Benchmark for Tutton salt K2Cu(SO4)2·6H2O

Volume: calculated: r²SCAN+U+rVV10 10.1 Å³/atom; DFT-r2SCAN 10.43 Å³/atom; r²SCAN+U 10.41 Å³/atom | lab: 10.56 Å³/atom (diffraction); 10.62 Å³/atom (diffraction)
Density: calculated: DFT-r2SCAN 2.27 g/cm³; r²SCAN+U+rVV10 2.34 g/cm³; r²SCAN+U 2.27 g/cm³ | lab: 2.22 g/cm³ (cyanochroite, single crystal); 2.234 g/cm³ (cyanochroite, X-ray cell); 2.223 g/cm³ (cyanochroite, calculated from unit cell, X-ray)